First-principles data

- wurtzite SiGe [P63mc]: PBEsol computed band gap 0.3 eV; vs experimental value: Si0.5Ge0.5 (alloy, amorphous): optical gap = 1.43 eV (film, hydrogenated a-Si,Ge:H, about 50 at.% Ge, magnetron sputtered, Tauc plot)
- Mg₂O₃Zn [I4/mmm, no. 139], under biaxial strain of +2.25% in the (001) plane: GW (G₀W₀@PBE) computed band gap 4.3 eV
- Sb₂SrZn₂ [P-3m1, no. 164]: PBE computed band gap 0.0 eV; vs experimental value: band gap = 0.27 eV (polycrystal, thermal gap from the Seebeck maximum)
- PtCoO2 [R-3m], +4.5% biaxial strain in the (0001) plane: r2SCAN computed band gap 0.0 eV; vs experimental value: unstrained PtCoO2 (delafossite 3R, R-3m): band gap = 0 eV (metallic, no gap)
- CaF2 [Fm-3m]: HSE06 computed band gap 9.5 eV; vs experimental value: band gap = 12.1 eV (bulk)
- C₂Cs₂Pd [P-3m1, no. 164]: HSE06@PBE computed band gap 2.6 eV
- AlAsGaN [P3m1, no. 156]: PBEsol computed band gap 0.0 eV
- rock-salt indium mononitride [Fm-3m, no. 225]: r2SCAN computed band gap 0.4 eV; vs experimental value: InN (wurtzite, P63mc): band gap = 0.69 eV (0 K)